Computed values

r2SCAN run on ordered In0.5Ga0.5P0.5As0.5 in Pmn21, No. 31 finished: cell parameter a = 4.090 Å, unit cell dimension b = 8.176 Å, unit-cell parameter c = 5.785 Å, ρ_calc = 4.987 g/cm3, average nearest-neighbour interatomic distance = 2.429 Å
HSE06+D3 run on TeBiCl in P3m1 finished: computed lowest direct bandgap = 1.996 eV, GH = 10.51 GPa, E_VRH = 26.26 GPa, elastic tensor component C11 = 54.74 GPa, elastic tensor component C12 = 14.07 GPa, elastic tensor component C13 = 7.83 GPa; vs observed: TeBiCl (polar hexagonal layered, P63mc): band gap 0.7 eV (optical spectroscopy)